Ag2MnSnS4 in I-42m, +2% biaxial strain in the (001) plane
functional: revPBE
remark: doubtful
density of states within about 0.2 eV of the Fermi level: 0.065 states/eV per atom
spin polarisation near the Fermi level: 18.90 %

MoTa<sub>2</sub>N<sub>3</sub> in P-6m2, under 4 GPa
functional: BLYP
remark: doubtful: the average over energy may be far from the value at the Fermi level itself, and can even change the other way
density of states within about 0.2 eV of the Fermi level: 0.414 states/eV per atom

Ni<sub>2</sub>CoCrB<sub>4</sub> in Pm, under biaxial strain of +1.5% in the (001) plane, other dimensions fixed
functional: DFT-LDA
density of states within about 0.2 eV of the Fermi level: 0.503 states/eV per atom

CoMo<sub>2</sub> in Fm-3m
functional: GGA-PBEsol
density of states within about 0.2 eV of the Fermi level: 1.252 states/eV per atom
mean Fermi velocity: 3.437 10⁵ m/s

Ge<sub>2</sub>YGaTe<sub>5</sub> in R3m
functional: rev-vdW-DF2
density of states within about 0.2 eV of the Fermi level: 0.364 states/eV per atom

CuAg in P4/mmm, -1.5% strain applied along the [001] axis
functional: DFT-LDA
density of states within about 0.2 eV of the Fermi level: 0.283 states/eV per atom
mean Fermi velocity: 10.19 10⁵ m/s

BiZnF<sub>6</sub> in R-3, -2.4% strain applied along the [0001] axis
functional: GGA-PBEsol
density of states within about 0.2 eV of the Fermi level: 0.232 states/eV per atom
energy relative to the unstrained cell: 0.724 meV/atom
uniaxial stress, positive in tension: -0.830 GPa

Ni<sub>2</sub>Pd<sub>2</sub>GeSi<sub>3</sub> in Pm, +3% isotropic strain within the (001) plane
functional: GGA-PBE
density of states within about 0.2 eV of the Fermi level: 0.263 states/eV per atom

zeta-Ta<sub>4</sub>C<sub>3</sub> in R-3m
functional: GGA-PBE
density of states within about 0.2 eV of the Fermi level: 0.286 states/eV per atom

FeMn<sub>3</sub>Si<sub>4</sub> in R3, sheared by +1.5% between the [0001] and [11-20] axes
functional: DFT-LDA
density of states within about 0.2 eV of the Fermi level: 1.016 states/eV per atom
energy relative to the unstrained cell: 1.062 meV/atom
shear stress: 2.094 GPa

In3NTe3 in P-62m, on the lattice of Sc3NTe3
functional: DFT-LDA
density of states within about 0.2 eV of the Fermi level: 0.523 states/eV per atom

cobalt disilicide in Fm-3m, at the lattice parameters of RuSi<sub>2</sub>
functional: GGA-PBEsol
density of states within about 0.2 eV of the Fermi level: 0.508 states/eV per atom
mean Fermi velocity: 5.659 10⁵ m/s
largest spin moment on one atom: 0.000 μB

AlP<sub>3</sub>N<sub>4</sub> in Imm2
functional: PBE+D3(BJ)
density of states within about 0.2 eV of the Fermi level: 0.231 states/eV per atom

NiAs-type aluminum phosphide in P6<sub>3</sub>/mmc, +0.5% isotropic strain within the (0001) plane
functional: GGA-PBE
density of states within about 0.2 eV of the Fermi level: 0.157 states/eV per atom
mean Fermi velocity: 6.011 10⁵ m/s
energy relative to the unstrained cell: 0.632 meV/atom
mean in-plane stress, positive in tension: 0.978 GPa

VReS4 in P-6m2, No. 187, (0001)-plane biaxial strain: +3%, cell clamped out of plane
functional: DFT-LDA
density of states within about 0.2 eV of the Fermi level: 0.866 states/eV per atom

Sn<sub>2</sub>SrSi<sub>2</sub> in P-3m1
functional: DFT-LDA
remark: doubtful
density of states within about 0.2 eV of the Fermi level: 0.265 states/eV per atom

copper(II) sulfide in P4<sub>2</sub>/mmc, +1% strain applied along the [110] axis
functional: GGA-PBEsol
density of states within about 0.2 eV of the Fermi level: 0.393 states/eV per atom
mean Fermi velocity: 6.234 10⁵ m/s

CuNi in R-3m
functional: AM05
density of states within about 0.2 eV of the Fermi level: 1.131 states/eV per atom
mean Fermi velocity: 2.708 10⁵ m/s
spin polarisation near the Fermi level: -65.32 %
largest spin moment on one atom: 0.544 μB

FeCdSr<sub>2</sub>O<sub>4</sub> in I4/mmm, -1.6% isotropic strain within the (100) plane
functional: GGA-PBEsol
density of states within about 0.2 eV of the Fermi level: 0.490 states/eV per atom
spin polarisation near the Fermi level: -64.28 %
largest spin moment on one atom: 2.493 μB
energy relative to the unstrained cell: 5.011 meV/atom
mean in-plane stress, positive in tension: -3.291 GPa

In2GaN2As in Imm2
functional: revPBE+D3(BJ)
density of states within about 0.2 eV of the Fermi level: 0.159 states/eV per atom

MoNbSe<sub>2</sub>Te<sub>2</sub> in P-6m2, under 1.5 GPa
functional: DFT-LDA
remark: doubtful: the average over energy may be far from the value at the Fermi level itself, and can even change the other way
density of states within about 0.2 eV of the Fermi level: 0.815 states/eV per atom

B19 AuTi in Pmma
functional: GGA-PBEsol
density of states within about 0.2 eV of the Fermi level: 0.961 states/eV per atom
mean Fermi velocity: 2.847 10⁵ m/s
spin polarisation near the Fermi level: 19.90 %
largest spin moment on one atom: 0.520 μB
experimental value: ordered moment 0.15 μB (for Ti, at 2 K, by neutron diffraction, on a polycrystal)

C15 Ir<sub>2</sub>Y in Fd-3m, -0.5% isotropic strain within the (001) plane
functional: PBE+rVV10L
density of states within about 0.2 eV of the Fermi level: 0.603 states/eV per atom

IrTe2 in P-3m1, -0.75% biaxial strain in the (11-20) plane
functional: r2SCAN+D3(BJ)
density of states within about 0.2 eV of the Fermi level: 0.538 states/eV per atom
mean Fermi velocity: 6.091 10⁵ m/s
energy relative to the unstrained cell: 0.751 meV/atom
mean in-plane stress, positive in tension: -0.718 GPa